{"formula": "GeSiO4", "sg": "P21", "case": "+0.8% biaxial strain parallel to (001)", "xc": "MACE-MPA-0 (machine-learned potential)", "V/N [Å³ per atom]": 16}
{"formula": "Nb3Cr3C4", "sg": "P4mm", "case": "at 2.5 GPa", "xc": "SCAN", "calculated band gap [eV]": 0.0}
{"formula": "tetragonal BaTiO3", "sg": "P4mm", "case": "+2% biaxial strain in the (001) plane, other dimensions held", "xc": "PET-OMat-S (machine-learned potential)", "remark": "without LO-TO splitting", "highest-frequency Γ mode without LO–TO splitting [cm-1]": 587, "measured": "unstrained BaTiO3 (tetragonal perovskite, P4mm): highest zone-centre phonon 520 cm⁻¹ (powder, 300 K, Raman spectroscopy)"}
{"formula": "SnSi7C8", "sg": "P3m1", "xc": "GFN1-xTB (tight binding)", "directionally averaged hole effective mass (harmonic mean) [mₑ]": 1.240, "VRH shear modulus G [GPa]": 125.9, "E_Hill [GPa]": 312.6, "single-crystal elastic constant C11 [GPa]": 397.0, "single-crystal elastic constant C12 [GPa]": 126.9}
{"formula": "zirconium molybdenum nitride (ZrMoN2)", "sg": "P-3m1", "case": "+1% [0001] uniaxial strain", "xc": "PBEsol", "calculated band gap [eV]": 0.0}
{"formula": "trigonal barium silicide", "sg": "P-3m1", "xc": "PBEsol", "density [g/cm^3]": 4.348, "average nearest-neighbor distance [Å]": 2.702, "lattice parameter a [Å]": 4.049, "lattice parameter c [Å]": 5.206, "average distance from the Ba site to its 6 nearest neighbors [Å]": 3.283, "measured": "density 4.26 g/cm³ (high-pressure form, EuGe2 type), a = 4.047, c = 5.33 Å (high-pressure form, EuGe2 type, X-ray diffraction)"}
{"formula": "strontium calcium iron arsenide (SrCa2Fe6As6)", "sg": "C2/m", "xc": "PBE", "V/N [Å³ per atom]": 17}
{"formula": "indium gallium aluminum phosphide (InGaAlP3)", "sg": "Imm2", "xc": "PBEsol", "lattice parameter a [Å]": 3.946, "b-axis length [Å]": 3.953, "lattice parameter c [Å]": 16.83, "density [g/cm^3]": 3.851, "average nearest-neighbor distance [Å]": 2.398}
{"formula": "titanium hafnium carbide (TiHfC2)", "sg": "P4/mmm", "xc": "PBE", "single-crystal elastic constant C33 [GPa]": 509.4, "single-crystal elastic constant C44 [GPa]": 165.6, "intraband plasma frequency ω_p (isotropic average) [eV]": 3.481, "ω_p (basal plane) [eV]": 3.454, "c-axis Drude plasma frequency [eV]": 3.535, "orientationally averaged ρλ figure of merit [10⁻¹⁶ Ω m²]": 25.47}
{"formula": "Zr4HfO10", "sg": "Immm", "case": "at 3 GPa", "xc": "r²SCAN", "longest Zr–neighbour distance in the first coordination sphere [Å]": 2.197, "volumetric change [%]": -1.120}
{"formula": "niobium rhenium sulfide (NbReS4)", "sg": "P-3m1", "xc": "PBE+D3(BJ)", "V/N [Å³ per atom]": 18}
{"formula": "tungsten(IV) telluride", "case": "2D form", "xc": "LAK", "calculated band gap [eV]": 1.1}
{"formula": "platinum silicide (PtSi4)", "sg": "P4/nbm", "xc": "PW91", "remark": "doubtful: the k-mesh, or the interpolation on it, may be too coarse", "DOS within ~0.2 eV of E_F [states/eV per atom]": 0.292}
{"formula": "magnesium scandium sulfide", "sg": "Fd-3m", "case": "starting from the I-42d structure", "xc": "PBEsol", "relative energy vs. the I41/amd polymorph [meV atom⁻¹]": 0.01}
{"formula": "Ga3NAs2", "sg": "P3m1", "case": "-1% [0001] uniaxial strain", "xc": "PBE", "DOS within ~0.2 eV of E_F [states/eV per atom]": 0.101, "strain energy [meV atom⁻¹]": 0.957, "longitudinal stress in uniaxial tension (+) or compression (−) [GPa]": -1.464}
{"formula": "wurtzite boron monophosphide", "xc": "WC", "lowest ω_opt(Γ) (< 0 if imaginary) [cm-1]": 210.9}
{"formula": "Ru5Pt3Ag2", "sg": "Cmmm", "xc": "PBE", "lattice parameter a [Å]": 3.875, "b-axis length [Å]": 19.43, "lattice parameter c [Å]": 3.998, "density [g/cm^3]": 14.41, "average nearest-neighbor distance [Å]": 2.710}
{"formula": "ZnSe", "sg": "P63mc", "case": "on the lattice of ZnS", "xc": "PBEsol", "remark": "without LO-TO splitting", "highest-frequency Γ mode without LO–TO splitting [cm-1]": 278, "measured": "unstrained ZnSe (zincblende, F-43m): highest zone-centre phonon 207 cm⁻¹ (Raman scattering)"}
{"formula": "In4PO4I", "sg": "C2/m", "case": "+1% uniaxial strain along [100]", "xc": "r²SCAN", "lattice parameter a [Å]": 13.06, "b-axis length [Å]": 3.698, "lattice parameter c [Å]": 8.260, "density [g/cm^3]": 5.958, "average nearest-neighbor distance [Å]": 2.263, "shortest bond length from P to its first coordination sphere [Å]": 2.646}
{"formula": "sodium lanthanum hafnium oxide (NaLaHf2O6)", "sg": "Cmmm", "xc": "PBE", "effective mass of electrons [mₑ]": 0.93}
{"formula": "Zr4Al2SbP", "sg": "Pm", "case": "-1.5% biaxial strain parallel to (001)", "xc": "r²SCAN", "DOS within ~0.2 eV of E_F [states/eV per atom]": 0.327}
{"formula": "InAlPSb", "sg": "P-4m2", "case": "-1% [100] uniaxial strain", "xc": "B3PW91", "calculated smallest direct gap [eV]": 1.222}
{"formula": "alpha-Ti", "sg": "P63/mmc", "case": "+2.4% biaxial strain in the (0001) plane, other dimensions held", "xc": "PBE", "calculated band gap [eV]": 0.0, "measured": "unstrained Ti (P63/mmc): band gap 0 eV (a metal, no gap)"}
{"formula": "Mg2Cu intermetallic", "sg": "P6222", "case": "uniaxial [1-100] strain of +2%, laterally clamped", "xc": "EAM (force field)", "remark": "doubtful: it relaxed to a cell whose proportions differ from the given one's by over 8%", "strain energy [meV atom⁻¹]": 1.589, "longitudinal stress in uniaxial tension (+) or compression (−) [GPa]": 1.258}
{"formula": "MoTaS2Se2", "sg": "P-6m2", "xc": "LDA", "DOS(E_F) [states/eV per atom]": 0.460}
{"formula": "HfSn2GeO8", "sg": "Pmmm", "case": "-0.8% biaxial strain in the (100) plane", "xc": "MACE-MPA-0 (machine-learned potential)", "strain energy [meV atom⁻¹]": 1.461, "average in-plane normal stress (+ tensile, − compressive) [GPa]": -2.475}
{"formula": "Ag2InN2I", "sg": "I-4m2", "case": "+1% biaxial strain in the (001) plane", "xc": "vdW-DF-C09", "V/N [Å³ per atom]": 18}
{"formula": "TiN", "sg": "P63/mmc", "case": "+2% uniaxial strain along [11-20], other dimensions held", "xc": "MEAM (force field)", "strain energy [meV atom⁻¹]": 8.208, "longitudinal stress in uniaxial tension (+) or compression (−) [GPa]": 13.18}
{"formula": "ZrLiPb2 intermetallic", "sg": "P4/nmm", "case": "in the ZrCuPb2 lattice", "xc": "vdW-DF-cx", "calculated band gap [eV]": 0.0}
{"formula": "titanium tantalum vanadium carbide (Ti4Ta3VC8)", "sg": "C2/m", "case": "+2.4% [001] uniaxial strain", "xc": "PBE", "strain energy [meV atom⁻¹]": 8.160, "longitudinal stress in uniaxial tension (+) or compression (−) [GPa]": 10.84}
{"formula": "SnGe2Si3N8", "sg": "Pm", "case": "at 5 GPa", "xc": "r²SCAN", "static dielectric constant ε_0": 10}
{"formula": "PbSi5Ge6", "sg": "P3m1", "xc": "PBEsol", "V/N [Å³ per atom]": 23}